First-principles data

- MgAs<sub>2</sub>O<sub>6</sub> (#12): PET-OMat-S (machine-learned potential) volume per atom 13.1 A^3/atom
- Au<sub>3</sub>CuSn<sub>4</sub> (#12): revPBE+D3(BJ) density of states within about 0.2 eV of the Fermi energy 0.327 states/eV per atom
- beta-Si<sub>3</sub>N<sub>4</sub>, neutral vacancy on the N sublattice (site 2 of 2), 28-site supercell: DFT-HSE06 (remark: doubtful) computed widest band gap in the vicinity of the Fermi level 1.998 eV, net spin magnetization integrated over the cell 0.000 Bohr magnetons, largest atomic spin magnetic moment 0.000 Bohr magnetons; vs expt.: undoped Si3N4 (amorphous): band gap = 5.0 eV (approximate value)
- WMoS4 (Pmmn): PBE+D3(BJ) computed band gap 0.81 eV; vs expt.: WMoS4 (alloy, P63/mmc): band gap = 1.4 eV (photoluminescence at ambient conditions)
- Mg<sub>3</sub>AsSb (#25): PET-OMat-S (machine-learned potential) compression modulus 39 GPa
- 1T-SnS<sub>2</sub>, 2D sheet, 2-layer: HSE06@PBE E<sub>vac</sub> − E<sub>VBM</sub> 7.32 eV; vs expt.: SnS2 (P-3m1): ionisation energy = 6.44 eV (single crystal, 300 K, slight surface contamination, possible band bending, XPS)
- ScInAlN<sub>3</sub>(11-20) surface (#156), 9.4 Å thick film: PET-MAD-S 1.6 (machine-learned potential) E<sub>surf</sub> 2.27 J/m²
- rocksalt PbTe(001) surface, 16.1 Å thick film: PW91 (remark: doubtful: it includes the strain energy of another functional's geometry) E<sub>surf</sub> 0.23 J/m²
- MgAl<sub>2</sub> (#65), neutral vacancy on the Al sublattice (site 2 of 3), 36-site supercell: DFT-r2SCAN density of states within about 0.4 eV of the Fermi energy 0.388 states/eV per atom
- BN, 2D sheet: GLLB-SC computed widest band gap in the vicinity of the Fermi level 7.898 eV, computed energy gap between occupied and unoccupied states 7.898 eV
- Au5CuSn6 (P-3m1), neutral Au vacancy (site 3 of 3), 36-atom cell, from the pure elements: DFT-r2SCAN energy of formation 0.48 eV
- cubic ZrN(001) surface, 13.8 Å thick film: DFT-PBEsol (remark: doubtful: it includes the strain energy of another functional's geometry) E<sub>surf</sub> 1.72 J/m²